Simulation summary

Crystal & Space group & System & Method & Remark & Result & observed \\
\hline
Mg2CdZnO4 & C2/m & -1% biaxial strain in the (100) plane & DFT (r2SCAN) & - & calculated minimum vertical band gap 2.096 eV & - \\
Co₂Hf & #227 & at a pressure of 9 GPa & PET-OMAD-S (machine-learned potential) & - & lowest optical-branch frequency at the BZ center (negative for an imaginary mode) 118.7 cm-1 & - \\
Li2BiF5 & I4/m & - & AM05 & - & lowest optical-branch frequency at the BZ center (negative for an imaginary mode) -137.4 cm-1 & - \\
LiTl₂SbI₆ & #225 & - & DFT (LDA) & without LO-TO splitting & highest optical phonon frequency at Γ 299 cm-1 & - \\
Al₂GaSb₂As & #156 & - & revPBE & doubtful: the gap is so narrow that the bands may be crossed or inverted & calculated bandgap 0.1 eV & - \\
Cs2AgYCl6 & P4/mmm & - & PET-MAD-S 1.6 (machine-learned potential) & - & E_form -2.1 eV/atom & - \\
Co₉NbTa₂ & #123 & uniaxially strained by -0.75% along [110] & DFT-PBE & - & cell length a 3.625 Å; lattice parameter c 10.95 Å; volumetric mass density 11.37 g cm⁻³; average nearest-neighbour interatomic distance 2.553 Å; minimum distance from Nb to its nearest neighbors 2.553 Å; maximum first-shell bond length around niobium 2.574 Å & - \\
VWS₄ & #160 & - & DFT-PBE & doubtful: it includes the strain energy of another functional's geometry & E_form -0.9 eV/atom & - \\
ordered HgS₀.₅Se₀.₅ & #156 & under biaxial strain of -1.2% in the (0001) plane & PET-MAD-S 1.6 (machine-learned potential) & - & average volume per atom 28 Å^3/atom & - \\
InAlPSb & Pmm2 & on the lattice of InGaPSb & PET-OMAD-S (machine-learned potential) & - & K0 59 GPa & - \\
Ge3Si5C4 & P3m1 & at 4.5 GPa & DFT-PBE & doubtful: the k-mesh, or the interpolation on it, may be too coarse & average volume per atom 14 Å^3/atom & - \\
AlZn₂Zr & #123 & keeping the ZrZn₂Ga lattice & MACE-MPA-0 (machine-learned potential) & - & K0 117 GPa & - \\
CrBr2 & C2/m & at 3 GPa & DFT (LDA) & not the ground state; doubtful: it relaxed to a cell whose proportions differ from the given one's by over 8%; without LO-TO splitting & highest optical phonon frequency at Γ 254 cm-1 & - \\
TaCrSe₄ & - & 2D slab, +1.6% uniaxial strain along the shortest lattice vector & MACE-MPA-0 (machine-learned potential) & - & elastic strain energy 1.649 meV/atom; uniaxial stress as force per unit width (positive for tension) 0.904 N/m & - \\
VTa₃O₁₀ & #38 & - & PET-OMat-S (machine-learned potential) & - & average volume per atom 17 Å^3/atom & - \\
ZrHfN & #65 & under biaxial strain of -2.4% in the (100) plane & r2SCAN+rVV10 & - & total density of states (TDOS) at EF 0.403 states/eV per atom & - \\
ordered InP₀.₅As₀.₅ & #156 & - & DFT-PBE & doubtful: the gap is so narrow that the bands may be inverted & electron effective mass 0.02 mₑ & - \\
rock salt NbC & #225 & - & DFT (r2SCAN) & - & average volume per atom 11 Å^3/atom & volume = 11.16 Å³/atom (diffraction) \\
orthorhombic PtGe & - & uniaxially strained by -2% along [010] & DFT-PBE & - & density of states within about 0.2 eV of the Fermi energy 0.254 states/eV per atom; elastic strain energy 2.369 meV/atom; uniaxial tensile stress (negative in compression) -2.150 GPa & - \\
ZrHfCN & #123 & - & DFT-PBEsol & without LO-TO splitting & highest optical phonon frequency at Γ 553 cm-1 & - \\
ordered Hf₀.₅Zr₀.₅C & #123 & - & DFT (r2SCAN) & - & density of states within about 0.2 eV of the Fermi energy 0.120 states/eV per atom; Hill shear modulus 183.8 GPa; modulus of elasticity (Hill average) 439.7 GPa; C11 482.9 GPa; C12 130.3 GPa; C13 110.7 GPa & - \\
Mg₂C₂O₃Se₃ & #5 & - & DFT-PBE & - & E_form -1.0 eV/atom & - \\
ordered W₀.₅Mo₀.₅N & #187 & under biaxial strain of +2% in the (0001) plane & PET-MAD-S 1.6 (machine-learned potential) & - & lowest optical-branch frequency at the BZ center (negative for an imaginary mode) 85.36 cm-1 & - \\
InCuCs₂Br₆ & #139 & - & DFT-PBE & - & lowest optical-branch frequency at the BZ center (negative for an imaginary mode) -46.72 cm-1 & - \\